Cs2RbRuF6 [I4/m] | HSE06 hybrid DFT | magnetic moment: 0.10 μB per atom
ScF3 [Pm-3m], -3% uniaxial strain along [110] | MACE-MPA-0 (machine-learned potential) | volume: 16.8 Å³ per atom; vs expt.: unstrained ScF3 (Pm-3m): volume = 16.15 Å³/atom (300 K, diffraction)
Li3SbS3 [R-3], -2% biaxial strain in the (0001) plane | WC | computed smallest direct gap: 2.315 eV
Au₃PO₄ [I4̄2m] | GGA-PBEsol | volume: 14.3 Å³ per atom
intermetallic TiCo [Pm3̄m], uniaxial ε_[111] = -3.6%, ε⊥ = 0 | LDA (VWN) (remark: doubtful) | largest spin moment on one atom: 0.000 μB
intermetallic LiNbRhTl [F4̄3m] | HSE06 hybrid DFT | computed smallest direct gap: 1.441 eV | hole mass (harmonic mean over directions): 0.343 m_e
intermetallic FePdNi [C2/m] | mBEEF | magnetic moment: 1.37 μB per atom
CH₃F₂NOS [P1̄], under 1 GPa | DD-r2SCANH | computed smallest direct gap: 9.670 eV
cesium calcium manganese telluride (Cs₂CaMn₂Te₄) [C2/m] | PET-OMat-S (machine-learned potential) (remark: not the ground state) | shear modulus (Hill average): 10.67 GPa | Young's modulus (Hill average): 26.79 GPa | Poisson's ratio (Hill average): 0.255 | longitudinal speed of sound in a polycrystal: 2.686 km/s | transverse speed of sound in a polycrystal: 1.541 km/s | elastic Debye temperature: 151.6 K
CTe2 [Pbcn] | HSE06+D3 | density: 3.829 g/cm³ | mean distance to the nearest neighbour: 1.896 Å | lattice constant a: 6.622 Å | lattice constant b: 8.580 Å | lattice constant c: 8.158 Å | mean distance from the Te site to its first shell of neighbours: 1.896 Å
intermetallic YLuZr₆Cu₄ [I4mm] | GGA-PBEsol | bulk modulus: 100 GPa
intermetallic Cu₇Pb [I4/mmm] | HSE06 hybrid DFT (remark: doubtful: it relaxed to a cell whose proportions differ from the given one's by over 8%) | elastic constant C33: 105.9 GPa | elastic constant C44: 51.78 GPa | Poisson's ratio (Hill average): 0.420 | longitudinal speed of sound in a polycrystal: 3.597 km/s | transverse speed of sound in a polycrystal: 1.334 km/s | elastic Debye temperature: 188.3 K
cesium ytterbium oxide (CsYbO₂) [R3̄m] | MACE-MPA-0 (machine-learned potential) (remark: doubtful: it relaxed to a cell whose proportions differ from the given one's by over 8%) | volume: 19.3 Å³ per atom
Ba₄Zn₂N₂AsP [Pm] | MACE-MPA-0+D3(BJ) (machine-learned potential) | lowest optical phonon at the zone centre (negative if imaginary): 49.80 cm⁻¹
Sc6C [P-31m] | DFT-LDA | density of states within about 0.2 eV of the Fermi level: 1.836 states/eV per atom
cobalt aluminum selenide (Co₃Al₂Se₆) [R3], UUD spin structure | GGA-PBEsol | magnetic moment: 0.19 μB per atom
magnesium lanthanum aluminum oxide (Mg₂La₃AlO₈) [Amm2] | MGGAC | electron effective mass: 0.68 electron masses
Mn₆Te₅S [R3], ε_[112̄0] = -0.8%, uniaxial | HSE06 hybrid DFT | mean transverse strain: 0.245 %
cubic silicon nitride, +3% equibiaxial strain in (111) | revTPSS | onset of strong absorption (10 per μm): 5.368 eV | reflectance at 589 nm: 16.89 % | refractive index at 589 nm: 2.395 | extinction coefficient at 589 nm: 0.000 | refractive index at 193 nm: 3.178 | extinction coefficient at 193 nm: 0.537; vs expt.: unstrained Si3N4 (amorphous): refractive index = 2.06 (at 436 nm)
ordered In₀.₂Ga₀.₄Al₀.₄P [I4̄m2], -4.5% equibiaxial strain in (001) | GGA-PBEsol | strain normal to the (001) plane: 4.320 %
intermetallic Ni₂MnGa [I4/mmm], under 10 GPa | PBEsol+DMFT | largest lasting moment of a d shell in the paramagnet: 3.218 μB | largest instantaneous moment of a d shell: 3.433 μB
intermetallic Fe₄PtPd [F4̄3m], ε_[001] = +1%, uniaxial | PBEsol+DMFT | computed band gap: 0.00 eV
Ba₄Zn₂PNAs₂ [Pm], (001) in-plane biaxial strain of -1.5%, no out-of-plane cell relaxation | r2SCAN meta-GGA (remark: doubtful) | electron effective mass: 0.34 electron masses
intermetallic Nb₂Ir₃Zn [P4/mmm] | MACE-MPA-0 (machine-learned potential) | formation energy: -0.44 eV per atom